Task: estimate the PBE result for InAlPSb in Pmm2 (on the lattice of InGaPSb).
Answer: calculated bandgap 0.1 eV

Task: estimate the LDA result for Hf2CoPt3Si4 in C222, No. 21.
Answer: calculated bandgap 0.0 eV

Task: estimate the MEAM (force field) result for Cu3Au-type PdCu3 (-2% equibiaxial strain in (001)).
Answer: mean atomic volume 12 Å^3/atom
Measurements on unstrained PdCu3 (Pm-3m) find a volume of 12.56 Å³/atom (diffraction).

Q: What does optB88-vdW give for CaAl2Si2 in P-3m1?
A: The density of electronic states g(E) within roughly 0.2 eV on either side of the Fermi level is 0.124 states/eV per atom.

Q: What does PBEsol give for antifluorite magnesium plumbide (cell parameters taken from Mg2Sn)?
A: The bulk elastic modulus is 47 GPa.
Experimentally, unstrained Mg2Pb (Fm-3m) has a bulk modulus of 38.6 GPa (Voigt average from measured stiffnesses).

Q: What does PBE0@PBE give for sodium yttrium bromide in Fm-3m, No. 225 (at 2 gigapascals)?
A: The calculated smallest valence-to-conduction band gap at the same k-point is 4.953 eV.

Task: estimate the PBE result for CdMgZn2Se2Te2 in Cmm2.
Answer: hole conductivity effective mass (directional harmonic mean) 0.233 mₑ

Q: What does r2SCAN+D3(BJ) give for ZnSnO2 in P4mm?
A: The mean atomic volume is 17 Å^3/atom.

Task: estimate the CHGNet 0.3.0 (machine-learned potential) result for awaruite (FeNi3) (+2% equibiaxial strain in (001)).
Answer: mean atomic volume 11 Å^3/atom
In the lab, unstrained FeNi3 (Pm-3m) shows a volume of 11.14 Å³/atom (diffraction).

Q: What does MACE-MPA-0 (machine-learned potential) give for SrFe2TiO6 in R3, No. 146?
A: The bulk elastic modulus is 154 GPa.

Task: estimate the PBE result for Cd6S3Se2Te in P31m (+3% uniaxial strain along [1-100]).
Answer: lattice parameter along the a axis 7.656 Å, lattice parameter c 7.043 Å, ρ 5.017 g/cm³, average nearest-neighbor distance ⟨dNN⟩ 2.617 Å, shortest Cd–X distance (X in the first shell) 2.573 Å and longest Cd bond length in the first coordination shell 2.849 Å

Task: estimate the r2SCAN result for NaLaHf2O6 in I-42m, No. 121.
Answer: mean atomic volume 13 Å^3/atom